Within DFT (r2SCAN), the (100) surface of CoAu8 in I4/mmm (17.4 Å film) (remark: not the ground state) is found to have a net magnetization of 0.2 Bohr magnetons per atom.

The (311) surface of L12 Fe3Pt in Pm-3m (6.6 Å film) was studied in hybrid DFT (HSE06), where its net magnetization equals 2.5 Bohr magnetons per atom.

Cd substituting for In in Zr4InGe in P4/mcc (12.5% Cd) was studied in DFT (PBEsol) (remark: doubtful), where its average DOS within approximately ±0.4 eV of the Fermi level equals 0.843 states/eV per atom.

Within hybrid DFT (HSE06), Bi incorporated on the Ta sublattice in Ta<sub>2</sub>Co in No. 140 (1 in 16) is found to have an average DOS within approximately ±0.4 eV of the Fermi level of 0.634 states/eV per atom.

zircon-type YVO<sub>4</sub> was studied in WC, where its effective mass of electrons equals 1.11 m_0.

W<sub>2</sub>Co<sub>3</sub>Pt<sub>4</sub> in No. 12 was studied in PET-OMat-S (machine-learned potential), where its bulk modulus K equals 243 GPa.

Within hybrid DFT (HSE06), CsRbTeCl4Br2 in I-4m2, tetragonal is found to have a volume of 35 Å3/atom.

Within DFT (r2SCAN), the (11-20) surface of NiSnBi in R-3m (6.4 Å film) (remark: doubtful) is found to have an average DOS within approximately ±0.2 eV of the Fermi level of 0.580 states/eV per atom.

AgCu<sub>2</sub>Al<sub>2</sub> in No. 127 was studied in hybrid DFT (HSE06) (remark: doubtful: it includes the strain energy of another functional's geometry), where its ΔE<sub>f</sub> equals -0.1 eV atom⁻¹.

CoPdNi4 in Cmmm was studied in SevenNet-0 (machine-learned potential), where its bulk modulus K equals 234 GPa.

Within hybrid DFT (HSE06), a (010)-oriented SrN<sub>6</sub> surface in No. 70 (5.7 Å film) is found to have a nearest-neighbor distance averaged over all atoms of 1.368 Å, a geometric slab thickness excluding atomic radii of 4.188 Å and a minimum distance between any two atoms of 1.152 Å.

a (001)-oriented rock-salt GdBi surface (12.6 Å film) was studied in CHGNet 0.3.0 (machine-learned potential), where its E<sub>surf</sub> equals 0.2 J m-2.

Within optB88-vdW, Bi2Se2Te in Immm is found to have a computed band-gap energy of 0.4 eV. Measurements on Bi2Se2Te (alloy, R-3m) find a band gap of 0.25 eV (ARPES at 10-80 K).

Br incorporated on the Te sublattice (2-fold site) in Al<sub>5</sub>Sb<sub>3</sub>Te<sub>3</sub> in No. 6 (1 in 9) was studied in DFT (PBEsol) (remark: doubtful), where its ΔE<sub>sub</sub> equals -0.2 eV.

MnRu<sub>5</sub>Ga<sub>4</sub> in No. 123 was studied in r2SCAN+rVV10, where its average DOS within approximately ±0.2 eV of the Fermi level equals 0.657 states/eV per atom, its spin polarization around the Fermi energy equals 30.16 % and its maximum spin magnetic moment on a single atom equals 3.270 Bohr magnetons.

A neutral Se antisite on the S site (next to 3 Zr) in HfZr<sub>2</sub>S<sub>4</sub>Se<sub>2</sub> in No. 164 (36-atom cell, from the pure elements) was studied in PET-OMAD-S (machine-learned potential) (remark: doubtful: it includes the strain energy of another functional's geometry), where its energy of formation equals 0.4 eV.

Nb<sub>2</sub>Mo<sub>6</sub>CN<sub>7</sub> in No. 156 was studied in DFT (PBEsol), where its average DOS within approximately ±0.4 eV of the Fermi level equals 0.325 states/eV per atom.

Within HSEsol, Ta<sub>2</sub>AlC MAX phase is found to have an average DOS within approximately ±0.4 eV of the Fermi level of 0.248 states/eV per atom.

A sheet of Ta2NbMo2S10 in Cm (2 layers) was studied in r2SCAN+D3(BJ), where its cleavage energy equals 0.5 J m-2.

a (11-20)-oriented Cd<sub>2</sub>HgSSe<sub>2</sub> surface in No. 156 (4.3 Å film) was studied in r2SCAN+SOC (remark: doubtful: it includes the strain energy of another functional's geometry), where its E<sub>surf</sub> equals 0.3 J m-2.

Within DFT (r2SCAN), a (100)-oriented Mg<sub>3</sub>WRh<sub>4</sub> surface in No. 139 (8.7 Å film) is found to have a nearest-neighbor distance averaged over all atoms of 2.571 Å, a geometric slab thickness excluding atomic radii of 7.186 Å and a minimum distance between any two atoms of 2.432 Å.

a (110)-oriented MoCr surface in No. 221 (8.4 Å film) was studied in MS-PBEl, where its average DOS within approximately ±0.2 eV of the Fermi level equals 1.010 states/eV per atom.

Within r2SCAN+SOC, the (10-10) surface of Mg3Pd2Ag3 in P-62m (12.6 Å film) is found to have a WF of 4.0 eV.

Within BEEF-vdW, a (100) film of V6Mo (about 9 Å thick ({332} on the underlying cubic axes), with Nb for the outermost V) is found to have a WF of 3.8 eV.

a (0001)-oriented SnTe<sub>2</sub> surface in No. 164 (11.4 Å film) was studied in MS-PBEl (remark: doubtful: it includes the strain energy of another functional's geometry), where its E<sub>surf</sub> equals 0.0 J m-2.

The (110) surface of Sc4AuGa3 in P4/mmm (4.7 Å film) was studied in DFT (r2SCAN), where its average DOS within approximately ±0.2 eV of the Fermi level equals 1.124 states/eV per atom.

Within DFT (r2SCAN), the (100) surface of Cs2CuMnCl6 in I4/mmm (14.4 Å film) is found to have a WF of 5.8 eV.

Within DFT (r2SCAN), PtAu<sub>2</sub>Zn in No. 99 is found to have an average DOS within approximately ±0.4 eV of the Fermi level of 0.291 states/eV per atom.

Within r2SCAN+rVV10, a neutral Se-on-S antisite (site 1 of 3) in Pt4S3Se4Te in Cm (24-atom cell) is found to have an average nearest-neighbor outward relaxation at the defect site of 0.036 Å and a largest displacement of a host atom of 0.091 Å.

A neutral Ir vacancy defect (site 1 of 3) in RuIr<sub>5</sub> in No. 65 (36-atom cell, Ru-rich) was studied in DFT (r2SCAN) (remark: doubtful), where its energy of formation equals 2.6 eV.

Within r2SCAN+D3(BJ)-ATM, a (010)-oriented SnO surface in No. 19 (13.6 Å film) is found to have an E<sub>surf</sub> of 0.6 J m-2.

Within DFT (r2SCAN), a (11-20)-oriented Y<sub>2</sub>CuAs<sub>2</sub> surface in No. 194 (8.1 Å film) is found to have an E<sub>surf</sub> of 1.4 J m-2.